formula, space group, system, theory, remark, CBM depth below vacuum [eV], experimental value
rock-salt PbS, -, "(0 0 1) surface, thickness t = 18.1 Å", r²SCAN+rVV10, -, 3.2, PbS (Fm-3m): electron affinity 4.6 eV (300 K)
Sn₂SSe₃, Pm, "two-dimensional crystal, 1L", PBEsol+D3, doubtful, 5.3, -
beta-TaNO, P21/c, "(001) surface, 7.7 Å film", PBE0@PBE, -, 4.1, -
ScIn₃Te₄, -, "(100) surface slab, thickness of about 8 Å, with substitution of the outermost Te by Se", hybrid DFT (HSE06), -, 4.5, -
TeO₂, P2₁2₁2₁, "(0 1 0) surface, thickness t = 7.4 Å", DFT-PBEsol, -, 2.7, -
rock-salt SnSe, Fm3̄m, "(0 0 1) surface, thickness t = 8.9 Å", DFT (LDA), -, 4.1, "SnSe (orthorhombic (GeS-type, Pnma)): electron affinity 4.03 eV ((100) face, photoemission plus optical absorption)"
YSc₂In₂N₅, Imm2, "(0 1 0) surface, thickness t = 6.9 Å", DFT-PBE, -, 2.8, -
ferroelectric LiNbO₃, R3c, "(112̄0) surface, thickness t = 5.1 Å", DFT (r2SCAN), -, 2.6, LiNbO3 (R3c): electron affinity 1.5 eV
BaSrTiO₄, I4mm, "(1 0 0) surface, thickness t = 7.9 Å", DFT-PBE, -, 1.3, -
In₂TeSe, -, two-dimensional crystal, DFT-PBEsol, doubtful, 4.2, -
β-Sn3N4, P63/m, "(10-10) surface, 7.6 Å film", hybrid DFT (HSE06), -, 6.0, -
WMoS₄, Pmma, "two-dimensional crystal, 1L", HSE06@PBE, -, 3.6, -
β-Ge3N4, P63/m, "(0001) surface, 7.8 Å film", hybrid DFT (HSE06), -, 4.9, -
rock-salt RbH, Fm3̄m, "(1 1 0) surface, thickness t = 16.8 Å", TPSS, -, 0.7, -
InCu₃O₂, R3̄m, "(0001) surface, thickness t = 13.0 Å", DFT (LDA), -, 4.2, -
diaspore (HAlO₂), -, "(0 1 0) surface, thickness t = 4.3 Å", PBE0@PBE, -, 3.8, -
BiTeI, P6₃mc, "two-dimensional crystal, 4-layer", r²SCAN+D3(BJ), doubtful, 3.9, -
MgGeN₂, P3m1, "(112̄0) surface, thickness t = 8.0 Å", DFT-PBEsol, -, 4.1, -
Cd₃ZnSe₄, P3m1, "(112̄0) surface, thickness t = 8.4 Å", HSE06@PBE, -, 3.9, -
Na₅Cl₃Br₂, C2/m, "(1 0 0) surface, thickness t = 9.1 Å", DFT-PBE, -, 2.1, -
K4ZnP2, R-3m, "(11-20) surface, 11.2 Å film", DFT (r2SCAN), -, 1.8, -
InGaAsSb, Pmm2, "(1 0 0) surface, thickness t = 19.7 Å", HSEsol, -, 4.3, -
PbSe, Cmcm, "sheet, 1 layer", HSE06@PBE, -, 3.1, PbSe (Fm-3m): electron affinity 4.2 eV
monoclinic AlNbO4, C2/m, "(100) surface, 11.7 Å film", hybrid DFT (HSE06), -, 3.9, -